Calculated properties

## A-La<sub>2</sub>O<sub>3</sub>
MACE-MPA-0 (machine-learned potential) results
remark: without LO-TO splitting
highest zone-center phonon: 407 cm-1
experimental value: highest zone-centre phonon 408 cm⁻¹ (single crystal, Raman spectroscopy)

## VW<sub>2</sub>CN<sub>2</sub> [P3m1]
WC results
density of states within about 0.2 eV of the Fermi level: 0.341 states/eV per atom

## Li<sub>2</sub>Be<sub>2</sub>CSe [P4mm]
RPBE results
calculated band gap: 1.18 eV

## cobalt chloride CoCl<sub>2</sub> [C2/m]
r2SCAN+rVV10 results
volume: 20.6 Å³/atom
experimental value: CoCl2 (R-3m): volume 21.09 Å³/atom (diffraction)

## ZrSnS<sub>2</sub>Se<sub>2</sub> [C2], +1.5% uniaxial strain along [010]
DFT-r2SCAN results
calculated smallest direct gap: 1.323 eV

## HfNb2CN2 [P-3m1]
MACE-MPA-0 (machine-learned potential) results
remark: without LO-TO splitting
highest zone-center phonon: 515 cm-1

## indium chromium oxide In<sub>2</sub>CrO<sub>6</sub> [P-31m]
MACE-MPA-0+D3(BJ) (machine-learned potential) results
lowest optical phonon at the zone centre (negative if imaginary): 50.34 cm⁻¹

## Ge6SSe2Te3 [C2/m]
PET-OMat-S (machine-learned potential) results
volume: 24.5 Å³/atom

## cadmium telluride CdTe [P6<sub>3</sub>/mmc]
DFT (LDA) results
remark: doubtful: it includes the strain energy of another functional's geometry
energy relative to the wurtzite structure: 136.3 meV/atom

## GeSi2O6 [C2]
HSEsol results
calculated band gap: 6.41 eV

## scandium indium nitride ScInN<sub>2</sub> [Pm]
PET-MAD-S 1.6 (machine-learned potential) results
volume: 11.9 Å³/atom

## gallium telluride GaTe, 2D slab
PBE+D3 results
electron affinity: 3.77 eV

## LaPt2GePb [Pmm2]
MS2 results
calculated band gap: 0.00 eV

## Al3As2Sb [Imm2], +2.25% shear strain between [100] and [001]
DFT (LDA) results
electron effective mass: 0.33 m_e

## indium gallium aluminum phosphide InGaAlP<sub>3</sub> [P3m1], on the lattice of InGaAlAs3
DFT-PBEsol results
lowest optical phonon at the zone centre (negative if imaginary): 61.75 cm⁻¹

## HfSi [Cmmm]
DFT-r2SCAN results
remark: without LO-TO splitting
highest zone-center phonon: 319 cm-1